Computed values

Calculations on ordered InP0.5Sb0.5(11-20) (space group R-3m) (4.0 Å thick film) with DFT (PBEsol) (remark: doubtful) yield a mean density of states in a window of roughly ±0.2 eV centred on EF of 0.303 states/eV per atom.
Calculations on neutral antisite Bi on the Sb sublattice (Bi_Sb) in a sheet of Bi4Sb2Te9 (30 atoms per supercell) with DFT (r2SCAN) yield an ionization potential (IP) of 5.39 eV.
Calculations on wurtzite aluminum nitride(11-20) (7.8 Å thick film) with vdW-DF-cx (remark: doubtful: it includes the strain energy of another functional's geometry) yield a surface energy per unit area of 2.77 J m⁻².
Calculations on ordered Ge0.5Si0.5O2(001) (space group P-42_1m) (5.6 Å thick film) with GLLB-SC yield a calculated E_gap of 5.91 eV.
With PET-OMat-S (machine-learned potential), we obtain for PbSn (space group Cm) a heat of formation of 0.16 eV per atom.
With DFT (PBE), we obtain for cobalt distannide(101) (space group I4/mcm) (6.2 Å thick film) a mean density of states in a window of roughly ±0.2 eV centred on EF of 0.808 states/eV per atom.
Calculations on a two-dimensional structure of BiCrS2Br2 (space group Pmm2) (2-layer slab) with DFT (LDA) yield a mean density of states in a window of roughly ±0.2 eV centred on EF of 0.266 states/eV per atom, an electron spin polarization in an energy window around EF of 99.96 % and a highest spin magnetic moment among all atomic sites of 3.354 μB.
Calculations on neutral interstitial Ga (Ga_i) in In2GaAlN4 (space group Pm) (32 atoms per supercell) with DFT (PBE) yield a largest displacement of a host atom of 0.996 Å.
Calculations on a two-dimensional structure of HfSSe (space group C2/m) (3-layer slab) with HSE06@PBE yield a calculated E_gap of 1.26 eV.
With PBE+D3(BJ), we obtain for a sheet of Fe2PBr (space group P4mm) (2 layers) a calculated E_gap of 0.00 eV.
Calculations on the (100) surface of RuPd2NiGe2 (space group P4/nmm) (5.5 Å film) with DFT (PBE) yield a work function φ of 4.36 eV.
With SevenNet-0 (machine-learned potential), we obtain for S-site Bi (Bi_S) in zinc sulphide (space group P3m1) (1 out of 18) a substitutional energy of 3.06 eV.
With WC, we obtain for the (100) surface of Ru2CuAl6 (space group C2/m) (16.7 Å film) (remark: doubtful: it includes the strain energy of another functional's geometry) a surface energy per unit area of 1.75 J m⁻².
With SCAN, we obtain for a two-dimensional structure of Sb2Se2Te an ionization potential (IP) of 5.74 eV.
Calculations on half-Heusler DyNiSb with DFT (PBEsol) yield a volume per atom of 20.6 Å³/atom. Experimentally, it has a volume of 20.92 Å³/atom (diffraction).
Calculations on a neutral O vacancy (next to 3 Sn) in Zn2Sn3O8 (space group P63mc) (26-atom cell) with RPBE yield a calculated widest gap in the density of states around EF of 0.863 eV and a calculated electronic gap between occupied and empty levels of 0.863 eV.
Calculations on β-tin(IV) nitride(0001) (3.4 Å thick film) with DFT (PBEsol) yield an electron affinity χ of 4.91 eV.
Calculations on the (101) surface of BaRu2P2 (space group I4/mmm) (11.4 Å film) with DFT (r2SCAN) yield a work function φ of 4.24 eV.
With DFT (LDA), we obtain for zinc blende indium(III) antimonide(110) (9.1 Å thick film) a surface energy per unit area of 0.52 J m⁻².
With DFT (PBE), we obtain for Pd3Sb4 (space group C2/m) a mean density of states in a window of roughly ±0.4 eV centred on EF of 0.446 states/eV per atom.
Calculations on SnGeSb2Te2Se3 (space group Cm) with DFT (r2SCAN) yield a calculated E_gap of 0.00 eV.
With PET-OMAD-S (machine-learned potential), we obtain for SnSi2Ge3 (space group P3m1) a Voigt–Reuss–Hill shear modulus of 33.71 GPa, a VRH Young's modulus of 86.09 GPa, an elastic modulus C11 of 113.7 GPa, an elastic modulus C12 of 40.68 GPa, an elastic modulus C13 of 36.00 GPa and an elastic modulus C33 of 126.0 GPa.
With PBE+D3, we obtain for neutral antisite Ge on the Al sublattice (Ge_Al) in LaAl2Ge2 (space group P-3m1) (-1.5% biaxial (0001) strain, 45-atom supercell, elemental reference states) (remark: doubtful: it includes the strain energy of another functional's geometry) a defect formation energy of 0.75 eV.
Calculations on Si substituting for As (6-fold site) in As2S3 (space group C2/m) (1 in 12) with r2SCAN+D3(BJ) (remark: doubtful) yield a substitutional energy of -0.76 eV.